[MACE-MPA-0+D3(BJ) (machine-learned potential)] Pb2TiSnO6 (P4mm): lowest zone-centre optic mode frequency (negative when imaginary) = -94.65 cm⁻¹
[PET-OMAD-S (machine-learned potential)] rocksalt CaO (Fm-3m, No. 225), at 8 GPa: cell volume per atom = 13 A^3/atom [measured: CaO (Fm-3m) at ambient pressure: volume 13.92 Å³/atom (298 K, diffraction)]
[DFT-PBEsol] willemite-II Si3N4, -0.5% biaxial strain in the (001) plane: lowest zone-centre optic mode frequency (negative when imaginary) = 271.2 cm⁻¹, mean high-frequency relative permittivity = 4.737 [measured: unstrained Si3N4 (amorphous): electronic permittivity 3.8]
[DFT (r2SCAN)] intermetallic NiAg2Cu4 (I4mm, No. 107), at 16 GPa: average DOS within approximately ±0.2 eV of the Fermi level = 0.307 states/eV per atom
[PET-OMat-S (machine-learned potential)] CoPS3 (C2/m, No. 12) (remark: doubtful: it includes the strain energy of another functional's geometry): ΔE_f = -0.2 eV per atom
[SevenNet-0 (machine-learned potential)] GeSn5N8 (Pm, No. 6) (remark: without LO-TO splitting): highest Γ-point phonon frequency = 738 cm⁻¹
[CHGNet 0.3.0+D3(BJ) (machine-learned potential)] Sb2Se3 (Pnma), -0.5% uniaxial strain along [001]: cell volume per atom = 25 A^3/atom [measured: unstrained Sb2Se3 (Pnma): volume 27.09 Å³/atom (diffraction)]
[rSCAN] HfGeO4 (C2/m, No. 12): hole conductivity effective mass (directional harmonic mean) = 2.342 mₑ
[DFT-PBEsol] ruthenium telluride RuTe2 (Pa-3, No. 205): cell volume per atom = 22 A^3/atom [measured: volume 21.75 Å³/atom (diffraction)]
[PBE+D3(BJ)] GaBNP (P-6m2, No. 187), -1% biaxial strain in the (0001) plane: cell volume per atom = 15 A^3/atom
[DFT-PBE] PdBr2, sheet, on the lattice of NiBr2: work function φ = 5.4 eV
[DFT (LDA)] sodium lithium sulfide Na3LiS4 (P-3m1, No. 164), +2.4% biaxial strain in the (0001) plane: cell volume per atom = 20 A^3/atom
[r2SCAN+D3(BJ)] Si3P4 (I-43d) (remark: doubtful: it includes the strain energy of another functional's geometry): ΔE_f = 0.0 eV per atom
[hybrid DFT (HSE06)] MnBiSbTe4, two-dimensional (2D) nanosheet, +3.6% biaxial strain in its plane: E_vac − E_CBM = 4.4 eV
[HSE06@PBE] SnSi2Ge3 (Imm2), -3% uniaxial strain along [010]: calculated band-gap energy = 0.7 eV
[DFT-PBEsol] Li2MnO2F (Cc, No. 9), +2% biaxial strain in the (001) plane (remark: doubtful: the gap is so narrow that the bands may be inverted): electron effective mass m* = 0.63 mₑ